DFT results

HfN3NbTa (space group P2_1/m, no. 11) | DFT (PBEsol) | atomic volume 10.8 A^3/atom
Al8S3Se5 (space group Pm, no. 6), (001)-plane biaxial strain: +2.4% | PBE+D3(BJ) | electron band mass 0.47 m0
BaFe2HfO6 (space group R32) | DFT (PBE) (remark: not the ground state) | magnetic moment per atom 0.72 μB/atom
MoTe4W (space group P2_1/m, no. 11), +4.5% [010]/[001] shear strain | PBE+D3(BJ) | near-Fermi-level density of states (DOS, window half-width ≈ 0.4 eV) 0.339 states/eV per atom | total energy per atom referenced to zero strain 6.456 meV per atom | tangential stress 1.836 GPa
Mg3O8Pb5 (space group Imm2, no. 44) | DFT (PBEsol) | atomic volume 18.7 A^3/atom
GeO6SiSn (space group P2, no. 3) | DFT (PBE) (remark: doubtful) | hole effective mass (harmonic mean over directions) 2.716 m0
As3PZn6 (space group R-3m, no. 166) | DFT (PBE) | atomic volume 20.4 A^3/atom
MoSe4W (space group P-6m2, no. 187) | GW (G₀W₀@PBE) | calculated electronic band gap 1.23 eV [experiment: Mo0.5W0.5Se2 (monolayer, P63/mmc): optical gap = 1.63 eV (monolayer, 12 K, photoluminescence)]